According to DFT-PBE, Ba2SnTiO6 (Fm-3m) (-1% biaxial strain in the (001) plane) has a volume of 13.6 Å³/atom.
At the SevenNet-0 (machine-learned potential) level, the titanium tantalum oxide TiTaO₄ (I-4m2, no. 119) shows a volume of 12.6 Å³/atom.
According to PBE+D3(BJ), AuSbSSe (R3m, no. 160) has a volume of 21.8 Å³/atom.
At the DFT-PBEsol level, rutile vanadium dioxide ([100] axis strained uniaxially by -1%) shows a volume of 9.6 Å³/atom. Experimentally, unstrained VO2 (P42/mnm) has a volume of 9.77 Å³/atom (diffraction).
According to PET-OMat-S (machine-learned potential), HInO₂ (Pmn2₁, no. 31) ([001] axis strained uniaxially by +3%) has a volume of 10.6 Å³/atom. As measured, unstrained HInO2 (Pmn21) has a volume of 9.80 Å³/atom (diffraction).
According to DFT-r2SCAN, the Ti-Li-Al compound TiLi₂Al (Fm-3m, no. 225) has a volume of 14.7 Å³/atom.
According to PW91, B1 silver bromide ((111) in-plane biaxial strain of +0.5%) has a volume of 24.8 Å³/atom. Measurements on unstrained AgBr (Fm-3m) find a volume of 24.07 Å³/atom (diffraction).
At the DFT-PBEsol level, the Mn-Fe-Co compound MnFeCo₆ (P4/mmm, no. 123) (remark: doubtful) shows a volume of 10.4 Å³/atom.
According to DFT-PBE, ordered Mg₀.₇₅Zn₀.₂₅Te (P-43m, no. 215) ((111) in-plane biaxial strain of -2%) has a volume of 32.4 Å³/atom.
According to MACE-MPA-0 (machine-learned potential), ordered Cd₀.₅Zn₀.₅Te (R3m, no. 160) has a volume of 33.2 Å³/atom.
At the PET-OMat-S (machine-learned potential) level, tungsten trioxide (P-42₁m, no. 113) (remark: doubtful) shows a volume of 14.4 Å³/atom. Measurements on WO3 (P21/c) find a volume of 13.22 Å³/atom (diffraction).
At the DFT-r2SCAN level, Mo₂Ti₂CN₃ (R3m, no. 160) shows a volume of 9.9 Å³/atom.
According to PBE+D3, the cesium silver fluoride CsAgF₂ (P4/mmm, no. 123) has a volume of 21.9 Å³/atom.
According to rev-vdW-DF2, beta-zirconium nitride iodide ((0001) in-plane biaxial strain of -1.5%) has a volume of 20.8 Å³/atom.
At the DFT-PBE level, Mg2SnSe3 (P-3m1) shows a volume of 23.4 Å³/atom.
According to MACE-MPA-0 (machine-learned potential), the lithium nickel tungsten oxide Li₂NiW₂O₈ (P-1, no. 2) ((010) in-plane biaxial strain of -1.5%) has a volume of 10.8 Å³/atom. Experiment gives unstrained Li2NiW2O8 (P-1) a volume of 10.34 Å³/atom (diffraction).
At the DFT-PBEsol level, the hafnium vanadium phosphide HfVP₂ (Imm2, no. 44) shows a volume of 15.4 Å³/atom.
At the DFT-PBE level, YSc2InN4 (I-4m2) (+2% biaxial strain in the (001) plane) shows a volume of 13.1 Å³/atom.
At the DFT-r2SCAN level, Pb₇SnS₄Se₄ (Cmmm, no. 65) ((100) in-plane biaxial strain of -1.5%) shows a volume of 27.1 Å³/atom.
At the DFT-PBEsol level, TaNbP2 (P-6m2) shows a volume of 15.5 Å³/atom.
At the rigid-ion Morse (force field) level, ordered Zr₀.₅Ti₀.₅O₂ (Cmmm, no. 65) ((001) in-plane biaxial strain of +3.6%) shows a volume of 12.2 Å³/atom.
According to DFT-PBE, the Co-Ni-Cu compound Co₃Ni₄Cu (P4mm, no. 99) ([100] axis strained uniaxially by -2%) has a volume of 10.9 Å³/atom.
At the DFT-PBEsol level, ordered Ga₀.₇₅Al₀.₂₅N (Pm, no. 6) (P = 5 GPa) shows a volume of 10.9 Å³/atom.
At the CHGNet 0.3.0 (machine-learned potential) level, ZrSnSi₂O₈ (Immm, no. 71) ((001) in-plane biaxial strain of -3%) shows a volume of 9.8 Å³/atom.